We ran HSE06 hybrid DFT on a neutral Sb-on-In antisite (site 2 of 2) in InAl2Sb3 (space group Pm) (48-atom cell) (remark: doubtful) and found that its computed largest Eg near the Fermi energy is 0.568 eV.
When a neutral Sc interstitial in Y3Sc3In2N8 (space group Pm) (32-atom cell) is calculated with DFT (PBEsol), the computed largest Eg near the Fermi energy is 0.589 eV and the computed energy gap between occupied and unoccupied states is 0.000 eV.
When Rb2Sn2O3 (space group R-3m) is calculated with B3LYP, the computed largest Eg near the Fermi energy is 2.314 eV and the computed energy gap between occupied and unoccupied states is 2.314 eV.
When monoclinic ZnAl₄O₇ (space group C2/c) is calculated with r2SCAN meta-GGA, the computed largest Eg near the Fermi energy is 4.698 eV and the computed energy gap between occupied and unoccupied states is 4.698 eV.
When Ba on the Sr site (5-fold site) in orthorhombic Sr₃Sn₂O₇ (space group Cmcm) (1 in 12) is calculated with HSE06 hybrid DFT, the computed largest Eg near the Fermi energy is 3.999 eV and the computed energy gap between occupied and unoccupied states is 3.999 eV.
We ran HSE06+D3(BJ) on 2H-WSe₂ and found that its computed largest Eg near the Fermi energy is 1.216 eV and its computed energy gap between occupied and unoccupied states is 1.216 eV. When it is measured, the band gap is 1.2 eV (n-type).
When Bi on the Nb site in fergusonite LuNbO₄ (1 in 4) is calculated with HSE06 hybrid DFT, the computed largest Eg near the Fermi energy is 3.791 eV and the computed energy gap between occupied and unoccupied states is 3.791 eV.
When wurtzite GaP is calculated with DD-r²SCANH, the computed largest Eg near the Fermi energy is 2.299 eV and the computed energy gap between occupied and unoccupied states is 2.299 eV. In experiments on GaP (P63mc), the band gap is 2.19 eV (nanostructure, film, 10 K, photoluminescence excitation).
We ran r²SCAN+D3(BJ)-ATM on a neutral O-site vacancy (site 3 of 4) in monoclinic SiP₂O₇ (space group P2₁/c) (40-atom cell) and found that its computed largest Eg near the Fermi energy is 4.955 eV and its computed energy gap between occupied and unoccupied states is 4.955 eV.
We ran optB88-vdW on Se on the Bi site in hexagonal Bi₂Si₃O₉ (space group P6₃/m) (1 in 4) and found that its computed largest Eg near the Fermi energy is 3.092 eV and its computed energy gap between occupied and unoccupied states is 0.000 eV.
We ran r2SCAN meta-GGA on a neutral Rb-site vacancy in rhombohedral RbNa₂Au₃Bi₂ (space group R3̄m) (32-atom cell) and found that its computed largest Eg near the Fermi energy is 0.381 eV and its computed energy gap between occupied and unoccupied states is 0.000 eV.
When monoclinic ordered Mg₀.₂₅Zn₀.₇₅O (space group P2₁/m) is calculated with M06-SX, the computed largest Eg near the Fermi energy is 3.799 eV and the computed energy gap between occupied and unoccupied states is 3.799 eV. Measurements on Mg0.25Zn0.75O (alloy, P63mc) find a band gap of 3.83 eV (film, optical absorption).
When S on the Br site in rhombohedral CsTlBr₂ (space group R3̄m) (1 in 14) is calculated with HSE06 hybrid DFT, the computed largest Eg near the Fermi energy is 2.766 eV, the computed energy gap between occupied and unoccupied states is 0.727 eV, the cell spin magnetic moment is 1 μB and the largest local spin magnetic moment μ_spin is 0.399 μB.
When Ge2Sb4Se3Te5 (space group Cm) is calculated with HSE06 hybrid DFT, the computed largest Eg near the Fermi energy is 0.331 eV and the computed energy gap between occupied and unoccupied states is 0.331 eV.
We ran HISS+SOC on a neutral Se antisite on the Te site (site 1 of 3) in trigonal Pb₅CdSe₃Te₃ (space group P3m1) (36-atom cell) and found that its computed largest Eg near the Fermi energy is 0.455 eV and its computed energy gap between occupied and unoccupied states is 0.455 eV.
When trigonal Cd₃Hg₃S₄Te₂ (space group P3m1) is calculated with HISS, the computed largest Eg near the Fermi energy is 0.244 eV and the computed energy gap between occupied and unoccupied states is 0.244 eV.
We ran DD-PBE0 on the neutral P self-interstitial in monoclinic InGa₃Al₂P₆ (space group C2) (36-atom cell) (remark: doubtful) and found that its computed largest Eg near the Fermi energy is 0.632 eV.
When Sn substituting for Pb (site 3 of 3) in Pb4Hf3TiO12 (space group Pm) (1 in 8) is calculated with DD-r²SCANH, the computed largest Eg near the Fermi energy is 3.988 eV and the computed energy gap between occupied and unoccupied states is 3.988 eV.
When monoclinic Ni₂VPO₇ (space group Cm) is calculated with DFT (PBEsol), the computed largest Eg near the Fermi energy is 0.683 eV and the computed energy gap between occupied and unoccupied states is 0.683 eV.
When Br on the S site in hexagonal Cd₃SSeTe (space group P6₃mc) (1 in 6) is calculated with r²SCAN+rVV10 (remark: doubtful), the computed largest Eg near the Fermi energy is 0.317 eV.
We ran HSE06 hybrid DFT on S substituting for O (next to 3 Cd and 1 Zn) in Cd2ZnO3 (space group Imm2) (6.67% S) and found that its computed largest Eg near the Fermi energy is 1.272 eV and its computed energy gap between occupied and unoccupied states is 1.272 eV.
We ran HSE06 hybrid DFT on As on the N site (next to 2 Al, 3 In and 1 Sc) in monoclinic ordered Sc₀.₂₅In₀.₅Al₀.₂₅N (space group P2/m) (1 in 16) and found that its computed largest Eg near the Fermi energy is 1.785 eV and its computed energy gap between occupied and unoccupied states is 1.785 eV.
When orthorhombic NaIO₃ (space group Pnma) is calculated with r2SCAN meta-GGA, the computed largest Eg near the Fermi energy is 4.193 eV and the computed energy gap between occupied and unoccupied states is 4.193 eV.
We ran HSE06 hybrid DFT on O substituting for F (site 3 of 3) in CaVF5 (space group C2/c) (1 in 20) and found that its computed largest Eg near the Fermi energy is 3.483 eV, its computed energy gap between occupied and unoccupied states is 3.483 eV, its cell spin magnetic moment is 7 μB and its largest local spin magnetic moment μ_spin is 1.631 μB.